formula, symmetry, system, theory, remark, result, observed
C11b tungsten disilicide, -, -, DFT-PBEsol, -, volume 13.4 A^3/atom, volume = 13.48 Å³/atom (diffraction)
HfVO₄ (hafnium vanadium oxide), "Cmmm, No. 65", [001] axis strained uniaxially by -1%, PET-OMat-S (machine-learned potential), -, "strain energy E_s 1.148 meV per atom; uniaxial stress (+ tensile, − compressive) -3.202 GPa", -
CuAlTi₂O₆ (copper aluminum titanium oxide), "R3, No. 146", -, r2SCAN+D3(BJ), without LO-TO splitting, highest phonon wavenumber at q = 0 (without LO–TO splitting) 736 1/cm, -
ZnInGaTe₄ (zinc indium gallium telluride), "C2, No. 5", +1.5% (001) biaxial strain, LAK, -, calculated VBM–CBM gap 1.44 eV, -
CrTiHfN3, I4mm, +2.25% shear strain between [110] and [001], DFT-PBEsol, -, D(E) averaged from about 0.2 eV below to about 0.2 eV above E_F 0.361 states/eV per atom; spin polarisation near the Fermi level -7.17 %; max. atomic spin moment m_s 2.151 Bohr magnetons; strain energy E_s 1.842 meV per atom; shear stress τ 2.618 GPa, -
GaAl₂N₃ (gallium aluminum nitride), "P6₃mc, No. 186", -, PET-OMat-S (machine-learned potential), -, volume 11.0 A^3/atom, -
MgGe₂ZrO₅, "P3m1, No. 156", +0.75% (0001) biaxial strain, DFT-r2SCAN, -, harmonic average of the effective mass of holes over crystal directions 4.176 m_e, -
Bi₂AlFeO₆ (bismuth aluminum iron oxide), "R3, No. 146", -, SevenNet-l3i5 (machine-learned potential), -, volume 12.1 A^3/atom, -
CsScCl₄ (cesium scandium chloride), "P4₂/nmc, No. 137", -1% (001) biaxial strain, rev-vdW-DF2, -, harmonic average of the effective mass of holes over crystal directions 1.959 m_e, -
InScO₃ (indium scandium oxide), "P6₃/mmc, No. 194", cell parameters taken from InAlO₃, r2SCAN+rVV10, doubtful, average electron effective mass 0.34 m_e, -
Mg₃ZnS₄ (magnesium zinc sulfide), "C2/m, No. 12", +2.4% (010) biaxial strain, LAK, -, average electron effective mass 0.37 m_e, -
Ga2GeSiO7, Cm, -, PBEsol0, -, calculated VBM–CBM gap 4.97 eV, -
Mg2Si, Fm-3m, -, WC, -, formation energy from the elements -0.17 eV per atom, formation enthalpy = -67 kJ/mol
LaSbO4, Cmc21, -, SevenNet-l3i5 (machine-learned potential), -, B_0 126 GPa, -
cubic BaTiO3, Pm-3m, -1.5% biaxial strain in the (110) plane, DFT-HSE06, -, calculated minimum direct band gap 3.043 eV, "unstrained BaTiO3 (Pm-3m): band gap = 3.41 eV (thermal gap from high-temperature equilibrium conductivity (above 600 C), conductivity minimum vs PO2)"
HfZrC2, R-3m, +2% biaxial strain in the (0001) plane, DFT-PBE, -, lattice strain Δd/d_0 of the (0001) planes -1.071 %, -